Computed values

When Bi2Te2S (space group C2/m) is calculated with LDA (VWN), the calculated band gap is 0.25 eV. In the lab, Bi2Te2S (R-3m) shows a band gap of 0.22 eV (polycrystal, from the Seebeck coefficient against temperature). When AlMgZnSbO6 (space group R3) is calculated with SevenNet-l3i5+D3(BJ) (machine-learned potential), the shear modulus (Hill average) is 96.40 GPa, the Young's modulus (Hill average) is 246.8 GPa, the elastic constant C11 is 346.3 GPa, the elastic constant C12 is 137.2 GPa, the elastic constant C13 is 110.1 GPa and the elastic constant C33 is 287.3 GPa. When a magnesium-on-aluminum substitution in AlCu3 (space group Pmmn) (site fraction 1/8) is calculated with r2SCAN+SOC (remark: doubtful: it includes the strain energy of another functional's geometry), the substitution energy is 0.66 eV. We ran PET-OMAD-S (machine-learned potential) on ZnMgCdS3 (space group Pm) and found that its bulk modulus is 63 GPa.